DFT results

| Crystal | Space group | Functional | Result | experiment |
|---|---|---|---|---|
| Mn₃Sn intermetallic | P6₃/mmc, no. 194 | DFT-LDA | a 5.311 angstrom; lattice parameter c 4.184 angstrom | a = 5.67, c = 4.53 Å (diffraction) |
| B₃Cd₄GdO₁₀ | Cm, no. 8 | revPBE | a 8.114 angstrom; lattice parameter b 16.136 angstrom; lattice parameter c 3.587 angstrom; angle between the a and c axes 100.74 ° | - |
| Cs₂HgCl₄ (caesium tetrachloromercurate) | Pnma, no. 62 | r²SCANh | a 9.926 angstrom; lattice parameter b 7.551 angstrom; lattice parameter c 13.696 angstrom | a = 9.789, b = 7.541, c = 13.418 Å (diffraction, on the paper's own axes) |
| LuIr₂ intermetallic | Fd3̄m, no. 227 | DFT (r2SCAN) | a 7.479 angstrom | a = 7.453 Å (diffraction) |
| C₂GeTi₃ MAX phase | - | AM05 | a 3.059 angstrom; lattice parameter c 17.700 angstrom | a = 3.077, c = 17.76 Å (Ti3SiC2 type) |
| BrCdHgS | Cmmm, no. 65 | DFT (r2SCAN) | a 9.650 angstrom; lattice parameter b 16.891 angstrom; lattice parameter c 5.465 angstrom | - |
| Sr(OH)2 | Pnma | r²SCAN+D3 | a 9.764 angstrom; lattice parameter b 3.891 angstrom; lattice parameter c 6.011 angstrom | - |
| LiSrAlF6 | P-31c | vdW-DF-cx | a 5.118 angstrom; lattice parameter c 10.262 angstrom | a = 5.084, c = 10.21 Å (LiCaAlF6 type) |
| Ni2TiAl | Fm-3m | r²SCAN+rVV10 | a 5.832 angstrom | a = 5.85 Å (L2_1 (Heusler)) |
| I₄STl₆ | P4/mnc, no. 128 | r²SCAN+D4 | a 9.365 angstrom; lattice parameter c 9.810 angstrom | a = 9.176, c = 9.588 Å (293 K, diffraction) |
| LiNbO3-type lithium metatantalate | - | revPBE | a 5.239 angstrom; lattice parameter c 14.010 angstrom | a = 5.159, c = 13.745 Å (powder XRD) |
| SrB₆ (strontium boride) | Pm3̄m, no. 221 | DFT-LDA | a 4.135 angstrom | a = 4.19 Å (cubic hexaboride) |
| MgCr₂O₄ (magnesium chromite) | Fd3̄m, no. 227 | DFT (PBEsol) | a 8.291 angstrom | a = 8.333 Å (picrochromite, spinel, 299 K, X-ray diffraction) |
| HgTe (mercury(II) telluride) | F4̄3m, no. 216 | r²SCAN+rVV10 | a 6.526 angstrom | a = 6.43 Å (zincblende, 298 K) |
| tetragonal pentamolybdenum trisilicide | I4/mcm, no. 140 | vdW-DF2 | a 9.852 angstrom; lattice parameter c 5.028 angstrom | a = 9.642, c = 4.905 Å (W5Si3 type) |
| Ba₂YTaO₆ (barium yttrium tantalate) | Fm3̄m, no. 225 | PBE0 | a 8.442 angstrom | a = 8.42 Å (laboratory powder X-ray diffraction) |
| Ba₂YInTe₅ (barium yttrium indium telluride) | Cmc2₁, no. 36 | rev-vdW-DF2 | a 4.546 angstrom; lattice parameter b 20.179 angstrom; lattice parameter c 14.113 angstrom | a = 4.514, b = 20.087, c = 14.093 Å (153 K, diffraction, on the paper's own axes) |
| tetragonal lead titanium oxide | P4mm, no. 99 | revPBE+D3 | a 3.888 angstrom; lattice parameter c 4.251 angstrom | a = 3.902, c = 4.156 Å (tetragonal perovskite, single crystal, 298 K, neutron diffraction) |
| HfRh₃ intermetallic | Pm3̄m, no. 221 | MS2 | a 3.893 angstrom | a = 3.912 Å (Cu3Au type) |
| Li₂GeO₃ (lithium metagermanate) | Cmc2₁, no. 36 | r²SCAN+D3 | a 9.529 angstrom; lattice parameter b 5.413 angstrom; lattice parameter c 4.824 angstrom | a = 9.634, b = 5.481, c = 4.843 Å (diffraction, on the paper's own axes) |
| trippkeite copper(II) metaarsenite | - | DFT (r2SCAN) | a 8.690 angstrom; lattice parameter c 5.546 angstrom | a = 8.57 Å (trippkeite, X-ray powder diffraction) |
| A15 GaMo₃ | - | DFT (PBE) | a 4.964 angstrom | a = 4.943 Å (β-W type) |
| Re₃B (rhenium boride) | Cmcm, no. 63 | r²SCAN0 | a 2.881 angstrom; lattice parameter b 9.298 angstrom; lattice parameter c 7.212 angstrom | a = 2.89, b = 9.313, c = 7.258 Å (diffraction, on the paper's own axes) |
| TbB4 | P4/mbm | r²SCANh | a 7.101 angstrom; lattice parameter c 4.022 angstrom | a = 7.122, c = 4.032 Å (UB4 type) |
| millerite (NiS) | R3m | vdW-DF2 | a 9.919 angstrom; lattice parameter c 3.280 angstrom | a = 9.619, c = 3.15 Å (millerite, single crystal, natural crystal, about 1.9% Fe and 0.4% Co on Ni site, single-crystal X-ray diffraction) |
| CsGdHgSe₃ (cesium gadolinium mercury selenide) | Cmcm, no. 63 | rVV10 | a 4.344 angstrom; lattice parameter b 15.841 angstrom; lattice parameter c 11.248 angstrom | a = 4.276, b = 15.877, c = 11.114 Å (153 K, diffraction, on the paper's own axes) |
| NaCl-type cerium(III) nitride | - | DFT (PBEsol) | a 4.991 angstrom | a = 5.021 Å (B1) |
| α-potassium hydrogen fluoride | I4/mcm, no. 140 | RPBE | a 5.941 angstrom; lattice parameter c 7.190 angstrom | a = 5.67, c = 6.81 Å (tetragonal) |
| rutile chromium(IV) oxide | P4₂/mnm, no. 136 | hybrid DFT (HSE06) | a 4.368 angstrom; lattice parameter c 2.922 angstrom | a = 4.41 Å |
| D022 VNi3 | I4/mmm | r²SCAN+D4 | a 3.481 angstrom; lattice parameter c 7.112 angstrom | a = 3.543, c = 7.221 Å |
| haydeeite (Cl₂Cu₃H₆MgO₆) | - | revTPSS | a 6.234 angstrom; lattice parameter c 5.803 angstrom | a = 6.273, c = 5.747 Å (293 K, diffraction) |
| beta-Ge3N4 | P63/m | DFT (PBE) | a 8.130 angstrom; lattice parameter c 3.114 angstrom | a = 8.028, c = 3.077 Å (β) |